Task: estimate the hybrid DFT (HSE06) result for orthorhombic Fe3Sr2O3S2 (Pbam).
Answer: largest on-site spin moment 3.489 Bohr magnetons
Experimentally, Fe3Sr2O3S2 (Pbam) has an ordered moment of 3.6 μB (for Fe, 2 K, neutron powder diffraction).

Task: estimate the hybrid DFT (HSE06) result for Pb substituting for Tl (site 1 of 2) in KTl (P63/mmc) (1 in 16).
Answer: largest on-site spin moment 0.122 Bohr magnetons